Simulation summary

| Compound | Space group | Method | Result | measured |
|---|---|---|---|---|
| orthorhombic YAlS3 | Ama2 | r2SCAN+rVV10 | E_form -1.79 eV/atom | - |
| cubic BaF2 | Fm-3m | hybrid DFT (HSE06) | volume per atom 19.9 Å³ per atom | volume = 19.86 Å³/atom (diffraction) |